NiCdZnO3 [Imm2]
functional: MACE-MPA-0 (machine-learned potential)
lowest optical phonon at the zone centre (negative if imaginary): 56.86 cm⁻¹

Ru3Cu [Pmm2], keeping the Ru3Pt lattice
functional: GGA-PBEsol
density of states within about 0.2 eV of the Fermi level: 1.322 states/eV per atom
mean Fermi velocity: 2.654 10⁵ m/s

ordered GaAs0.625Sb0.375 [Cm], ε_[001] = +0.5%, uniaxial
functional: PET-OMAD-S (machine-learned potential)
energy relative to the unstrained cell: 0.161 meV/atom
uniaxial stress, positive in tension: 0.420 GPa

cubic germanium telluride
functional: SCAN
volume: 26.0 Å³ per atom
experiment: volume = 26.81 Å³/atom (diffraction)

ordered Zr0.5Ti0.5N [P-6m2]
functional: PET-OMat-S (machine-learned potential)
formation energy: -1.66 eV per atom

Heusler TiFe2Sn [Fm-3m], -1% biaxial strain in the (001) plane
functional: GGA-PBEsol
remark: doubtful
density of states within about 0.2 eV of the Fermi level: 0.139 states/eV per atom

In2GaAlSe6 [P-6m2]
functional: GGA-PBE
volume: 25.6 Å³ per atom

Al4PN3 [P-43m]
functional: GGA-PBE
remark: without LO-TO splitting
highest zone-center phonon: 578 cm⁻¹

HfWC [P3m1]
functional: GGA-PBEsol
lowest optical phonon at the zone centre (negative if imaginary): 119.0 cm⁻¹

Ti8C5 [R-3m], ε_[0001] = +0.75%, uniaxial
functional: GFN1-xTB (tight binding)
volume: 11.9 Å³ per atom

KNaSbNbO6 [F-43m], biaxial ε_∥ = +3%, (110) plane
functional: GGA-PBE
calculated band gap: 1.73 eV

NaLiFe2F6 [Amm2]
functional: PET-OMat-S (machine-learned potential)
remark: doubtful: it relaxed to a cell whose proportions differ from the given one's by over 8%
lowest optical phonon at the zone centre (negative if imaginary): -142.5 cm⁻¹